{"formula": "cubic RuRh7", "sg": "Fm-3m", "case": "neutral antisite ruthenium on the rhodium sublattice (Ru_Rh) (next to 12 Rh), 32-atom cell, Rh-rich", "xc": "GGA-PBEsol", "formation energy [eV]": -0.16}
{"formula": "Ti6CSb2", "sg": "Fm-3m", "case": "(101) surface, 4.8 Å film", "xc": "r²SCAN", "surface energy [J/m²]": 1.45}
{"formula": "Cr2In4Se7S", "sg": "Cm", "xc": "r²SCAN", "magnetic moment [μB per atom]": 0.54}
{"formula": "PdNi4", "case": "(110)-cut slab, about 9 Å thick ({100} on the underlying cubic axes)", "xc": "HSE06", "remark": "doubtful: the run may have ended in a false, metastable or unconverged electronic or spin state", "work function [eV]": 4.48}
{"formula": "hexagonal Ti4C2SbP", "sg": "P-6m2", "case": "lead-on-antimony substitution (Pb_Sb), 1 in 4", "xc": "vdW-DF3-opt1", "remark": "doubtful: it includes the strain energy of another functional's geometry", "substitution energy [eV]": 0.39}
{"formula": "trigonal Ga3N2P (11-20) surface", "sg": "P3m1", "case": "8.5 Å film", "xc": "r²SCAN", "electron affinity [eV]": 4.30}
{"formula": "rhombohedral NaCa3Ta4N8", "sg": "R-3m", "xc": "r²SCAN", "density of states within about 0.4 eV of the Fermi level [states/eV per atom]": 0.288, "energy of mixing from CaTaN2 and NaTaN2 in the R-3m structure [meV/atom]": -6.990}
{"formula": "thortveitite-type Sc2Ge2O7", "case": "erbium-on-scandium substitution (Er_Sc), 1 in 6", "xc": "PBEsol+SOC", "remark": "doubtful", "net spin moment of the cell [μB]": 2.853, "largest spin moment on one atom [μB]": 2.734, "largest orbital moment on one atom, in size [μB]": 3.138}
{"formula": "kesterite-type Cu2ZnSnSe4", "case": "Re incorporated on the Sn sublattice, 1/5 substitution", "xc": "HSE06", "computed widest gap near the Fermi level [eV]": 0.656, "computed gap between filled and empty levels [eV]": 0.656, "net spin moment of the cell [μB]": 1, "largest spin moment on one atom [μB]": 0.641, "experimental value": "undoped Cu2ZnSnSe4 (tetragonal (kesterite or stannite), I-4): band gap = 0.93 eV (300 K, spectroscopic ellipsometry)"}
{"formula": "tetragonal SrZn2Ge2 (100) surface", "sg": "P4/nmm", "case": "6.5 Å film", "xc": "rev-vdW-DF2", "work function [eV]": 4.15}
{"formula": "hexagonal La6ZnBi2 (10-10) surface", "sg": "P-62m", "case": "22.4 Å film", "xc": "HSE06", "computed band gap [eV]": 0.00}
{"formula": "tetragonal HfAgZn", "sg": "I4mm", "xc": "r²SCAN", "density of states within about 0.2 eV of the Fermi level [states/eV per atom]": 0.722, "mean Fermi velocity [10⁵ m/s]": 4.808}
{"formula": "rhombohedral CoCu6Al", "sg": "R-3m", "xc": "PBEsol+DMFT", "largest lasting moment of a d shell in the paramagnet [μB]": 1.320, "largest instantaneous moment of a d shell [μB]": 1.699}
{"formula": "TaMo3ReS10", "sg": "Cm", "xc": "PET-MAD-S 1.6+D3(BJ) (machine-learned potential)", "lowest optical phonon at the zone centre (negative if imaginary) [cm⁻¹]": 57.31}
{"formula": "tetragonal Mg2RhAu (110) surface", "sg": "P4/mmm", "case": "6.9 Å film", "xc": "HSE06", "remark": "doubtful: it includes the strain energy of another functional's geometry", "surface energy [J/m²]": 1.28}
{"formula": "rhombohedral NiCu", "sg": "R-3m", "xc": "GGA-PBEsol", "volume [Å³ per atom]": 10.8}
{"formula": "orthorhombic TiMo5IrAg", "sg": "Pmm2", "case": "neutral silver monovacancy (V_Ag), 32-atom cell, from the pure elements", "xc": "OFR2", "remark": "doubtful: it includes the strain energy of another functional's geometry", "formation energy [eV]": 1.61}
{"formula": "tetragonal La8Ge5Sb", "sg": "I-4", "case": "neutral lanthanum monovacancy (V_La) (3-fold site), 28-atom cell, from the pure elements", "xc": "MS2", "remark": "doubtful: it includes the strain energy of another functional's geometry", "formation energy [eV]": 3.08}
{"formula": "rhombohedral IrRhCoNi (11-20) surface", "sg": "R3m", "case": "5.3 Å film", "xc": "HSE06", "magnetic moment [μB per atom]": 1.33}
{"formula": "tetragonal PtPd5As", "sg": "P4/mmm", "case": "gallium-on-arsenic substitution (Ga_As), 1 in 4", "xc": "HSE06", "substitution energy [eV]": -0.21}
{"formula": "A15 Nb3Pt", "sg": "Pm-3n", "xc": "MS-PBEl", "density of states within about 0.4 eV of the Fermi level [states/eV per atom]": 1.083}
{"formula": "BiSbSeTe2", "case": "2D sheet", "xc": "HSE06", "electron affinity [eV]": 4.41}
{"formula": "rhombohedral YNi4GaAl2", "sg": "R-3m", "xc": "SevenNet-l3i5 (machine-learned potential)", "remark": "without LO-TO splitting", "highest zone-center phonon [cm⁻¹]": 317}
{"formula": "monoclinic LaTl2P2S7", "sg": "C2/m", "xc": "DD-PBE0", "computed widest gap near the Fermi level [eV]": 3.410, "computed gap between filled and empty levels [eV]": 3.410}
{"formula": "tetragonal Hf2Pt12AlGa", "sg": "I4/mmm", "xc": "r2SCAN+SOC", "volume [Å³ per atom]": 15.4}
{"formula": "tetragonal Rb2MgSnTe4", "sg": "I-42m", "xc": "LDA", "hole mass (harmonic mean over directions) [m_e]": 0.660}
{"formula": "La2Pt6Pd2P", "sg": "Cm", "case": "neutral Pt vacancy (8-fold site), 33-atom cell, from the pure elements", "xc": "HSE06", "remark": "doubtful: it includes the strain energy of another functional's geometry", "formation energy [eV]": 2.26}
{"formula": "CaSnO3", "sg": "R-3", "case": "Sc substituting for Sn, 25% Sc", "xc": "HSE06", "computed widest gap near the Fermi level [eV]": 4.338, "computed gap between filled and empty levels [eV]": 0.150, "net spin moment of the cell [μB]": 1, "largest spin moment on one atom [μB]": 0.199, "experimental value": "undoped CaSnO3 (R-3): band gap = 4.4 eV (powder, optical absorption)"}
{"formula": "CaScAu4", "case": "(110)-cut slab, about 10 Å thick, with Ag for the outermost Au", "xc": "TM", "computed band gap [eV]": 0.00}
{"formula": "orthorhombic Sr2Ni4Ga3Sn", "sg": "C222", "case": "aluminum-on-gallium substitution (Al_Ga) (4-fold site), 1 in 9", "xc": "LDA", "remark": "doubtful: it includes the strain energy of another functional's geometry", "substitution energy [eV]": -0.03}
{"formula": "RhPt3", "sg": "I4/mmm", "case": "(100) surface, 5.8 Å film", "xc": "WC", "remark": "doubtful: it includes the strain energy of another functional's geometry", "surface energy [J/m²]": 2.50}
{"formula": "Rb2AgTaS4", "sg": "Fddd", "case": "(010) surface, 16.9 Å film", "xc": "r2SCAN+SOC", "remark": "doubtful: it includes the strain energy of another functional's geometry", "surface energy [J/m²]": 0.23}